DFT results

compound	symmetry	system	observed	theory	remark	maximum zone-center phonon frequency (no LO-TO splitting) [cm-1]
bismuth arsenide	R3m	on the lattice of BiSb	-	vdW-DF-C09	without LO-TO splitting	141
MgInAlO4	R3m	-	-	PBEsol+U	without LO-TO splitting	701
CuAu-ordered GaInP2	P-4m2	-	GaInP2 (alloy, F-43m): highest zone-centre phonon 372 cm⁻¹ (infrared transmission)	GFN1-xTB (tight binding)	without LO-TO splitting	334
Ta2NbC3	P-6	-	-	PET-OMat-S (machine-learned potential)	without LO-TO splitting	747
MoSeTe	-	2D sheet	-	AM05	without LO-TO splitting	320
RuPt	P4/mmm	-1.6% biaxial strain in the (001) plane	-	r2SCAN	without LO-TO splitting	209
ordered Ga0.5Al0.5Bi	P3m1	-	-	PBE+D3	without LO-TO splitting	281
CdI2-type nickel dioxide	-	-1.5% biaxial strain in the (0001) plane	-	LDA	without LO-TO splitting	678
K3BaSe2I	P4/mmm	-	-	PBEsol	without LO-TO splitting	158
HfPtS2Se2	Pm	-	-	PET-OMat-S+D3(BJ) (machine-learned potential)	without LO-TO splitting	327
Ba3La2S6	I4/mmm	-	-	PET-OMAD-S (machine-learned potential)	without LO-TO splitting	326
ordered Sn0.2Si0.3Ge0.5	C2	-	-	GFN1-xTB (tight binding)	without LO-TO splitting	350